* ZrPt₂S₂Se₄ (P3m1, trigonal): HSE06+D3(BJ) calculated band gap 0.00 eV
* PtGeTe (P2₁3, cubic): PBEsol0 volume 19.9 Å³/atom
* W4CuAl3 (P3m1): HISS+SOC calculated band gap 0.00 eV
* rock-salt SrS, [111] axis strained uniaxially by -0.8%: PBEsol volume 26.5 Å³/atom [measured: unstrained SrS (Fm-3m): volume = 27.26 Å³/atom (diffraction)]
* MoCu3Al2 (P4/mmm): BEEF-vdW lowest optical phonon at the zone centre (negative if imaginary) 108.2 cm⁻¹
* Ba3Sr3S2Se4 (C2): PBEsol static dielectric constant 13.1
* ordered GaP₀.₄As₀.₄Sb₀.₂ (I-4m2, tetragonal): SOGGA volume 22.4 Å³/atom
* Ta₂VB₄ (Immm, orthorhombic): HSE06 formation energy -0.84 eV/atom
* In₃BP₄ (Pmm2, orthorhombic): WC calculated band gap 0.35 eV
* LuCoZn (Imma, orthorhombic), in the unit cell of ScCoZn: r2SCAN (remark: without LO-TO splitting) highest zone-center phonon 320 cm-1
* BaAuInGe₂ (I-4m2, tetragonal): LDA density of states within about 0.2 eV of the Fermi level 0.261 states/eV per atom
* LiCdPTe₄ (I-4, tetragonal): BEEF-vdW hole mass (harmonic mean over directions) 0.610 m_e
* VFe₄AlSi₂ (R-3m, rhombohedral), (10-10) plane strained biaxially by -1.5%: PBEsol energy relative to the unstrained cell 8.137 meV/atom, mean in-plane stress, positive in tension -8.379 GPa
* ordered RbVBr₁.₅Cl₁.₅ (Pm, monoclinic): MACE-MPA-0 (machine-learned potential) (remark: not the ground state) formation energy -1.49 eV/atom
* LaPd₂Ga₃ (P6/mmm, hexagonal): MACE-MPA-0 (machine-learned potential) formation energy -0.77 eV/atom
* Ba2FeWO6 (Fm-3m): v2-sregTM magnetic moment 0.40 μB/atom